Within PBEsol, Pt$_{5}$NiPd$_{4}$ in P4/mmm is found to have a reflectivity at 589 nm of 75.24 %, a refractive index at a wavelength of 589 nm of 1.916, a 589 nm extinction coefficient of 4.738, a refractive index at a wavelength of 193 nm of 1.360 and a 193 nm extinction coefficient of 1.472. Within HSE06, Be$_{3}$Zn$_{3}$S$_{4}$Te$_{2}$ in P3m1 (ε$_{biax}$ = +0.75% in the (0001) plane) is found to have a unit-cell parameter a of 3.851 Å, a lattice parameter c of 18.69 Å, a D$_{calc}$ of 4.197 g/cm3, a mean nearest-neighbour distance of 2.260 Å, a d$_{min}$(Zn–first shell) of 2.341 Å and a longest Zn bond length in the first coordination shell of 2.641 Å. Within TM, LiLa2AuO2S2 in P-4m2 is found to have a mean atomic volume of 17.6 Å³/atom. Within SevenNet-0 (machine-learned potential), Y$_{4}$Si$_{2}$SeS in R3m is found to have a mean atomic volume of 24.2 Å³/atom. Sr2MgBN3 in P4/mmm was studied in PBEsol, where its formation energy per atom equals -0.85 eV atom⁻¹. Within ωB97X, RbCuF$_{6}$ in R-3m is found to have a theoretical minimum direct band gap of 7.679 eV. C$_{6}$H$_{16}$O$_{14}$ in P-1 was studied in r²SCAN+D3(BJ), where its hole conductivity effective mass (directional harmonic mean) equals 1.778 m₀. Within PBEsol, CaPAsO$_{6}$ in P312 (lattice parameters set to CaSbAsO$_{6}$ values) is found to have an electron band mass of 0.45 m₀. In experiments on CH4N2S (Pnma) at ambient pressure, the volume is 11.27 Å³/atom (diffraction). Within PET-OMat-S+D3(BJ) (machine-learned potential), paraelectric thiourea (thiocarbamide) (pressurized to 2 GPa) is found to have a mean atomic volume of 9.2 Å³/atom. PbNiC$_{2}$O$_{6}$ in R-3m was studied in optB88-vdW (remark: doubtful: it includes the strain energy of another functional's geometry), where its formation energy per atom equals -1.34 eV atom⁻¹. Ti3Ru4Ni2Al3 in P-3m1 (P-3m1 order with 33% unlike pairs) was studied in PET-OMat-S (machine-learned potential), where its formation energy per atom equals -0.74 eV atom⁻¹. Within TPSS, HfAg$_{5}$ in P4/mmm is found to have a near-Fermi-level density of states (DOS, window half-width ≈ 0.2 eV) of 0.527 states/eV per atom.